Formula & Space group & System & Theory & Remark & Result & lab value \\
\hline
PbSiCSn & P3m1 & - & DFT-PBEsol & - & volume 22.0 A^3/atom & - \\
antifluorite Na2S & Fm-3m & -1.6% biaxial strain in the (001) plane & DFT-PBE & - & ρ_calc 1.878 g cm⁻³; mean nearest-neighbour (NN) spacing 2.820 Å; smallest first-neighbour distance of sodium 2.820 Å; longest center-to-vertex distance in the Na coordination polyhedron 2.820 Å; ε_zz (z normal to the (001) plane) 0.956 % & unstrained Na2S (Fm-3m): density = 1.856 g/cm³ (293 K) \\
AlBSb2 & - & sheet & HSE06@PBE & - & electron affinity χ 3.73 eV & - \\
SnSSe & P-3m1 & - & HSE06@PBE & - & theoretical band gap E_g 1.39 eV & SnSSe (alloy, P-3m1): band gap = 1.59 eV (nanostructure, diffuse reflectance) \\
Li2BiNbO6 & R-3 & - & DFT-PBE & - & volume 11.6 A^3/atom & - \\
Li2SnCSiO7 & P2_1/m & - & SevenNet-0 (machine-learned potential) & - & volume 12.3 A^3/atom & - \\
L12 Ag3Au & - & - & AM05 & - & volume 16.9 A^3/atom & - \\
Rb2PtSi2 & P-3m1 & - & DFT-HSE06 & doubtful: the step to a band edge, which was taken from another method's bands, may not hold here & theoretical band gap E_g 0.40 eV & - \\
diantimony trisulfide & - & two-dimensional crystal & DFT-PBE & - & cell length a 3.867 Å; lattice parameter b 11.06 Å; mean nearest-neighbour (NN) spacing 2.519 Å; thickness excluding van der Waals radii 4.961 Å & - \\
Co10Pd5Ni & Pm & +1% uniaxial strain along [001] & DFT-PBEsol & - & longest center-to-vertex distance in the Pd coordination polyhedron 2.697 Å; average Poisson strain -0.267 % & - \\
6H-carborundum & P6_3mc & started as P63mc & Tersoff (force field) & - & relative energy vs. the R3m polymorph 0.00 meV/atom & - \\
PdAuAg2 & Pmm2 & -2% biaxial strain in the (001) plane & DFT-PBEsol & - & cell length a 2.775 Å; lattice parameter b 4.587 Å; cell parameter along the c axis 4.968 Å; ρ_calc 13.63 g cm⁻³; mean nearest-neighbour (NN) spacing 2.775 Å; smallest first-neighbour distance of gold 2.775 Å & - \\
willemite-II trisilicon tetranitride & - & +1% biaxial strain in the (001) plane & r2SCAN+rVV10 & - & theoretical direct band gap 4.830 eV & unstrained Si3N4 (c (cubic), Fd-3m): band gap = 4.8 eV \\
barium aluminum tantalate & P4/mmm & - & DFT-PBE & doubtful & conduction-band effective mass 0.43 m_e & - \\
Y4GaN5 & R-3m & - & PET-MAD-S 1.6 (machine-learned potential) & - & volume 13.6 A^3/atom & - \\
strontium copper tungstate & Fm-3m & - & RPBE & - & volume 13.2 A^3/atom & Sr2CuWO6 (I4/m): volume = 12.32 Å³/atom (diffraction) \\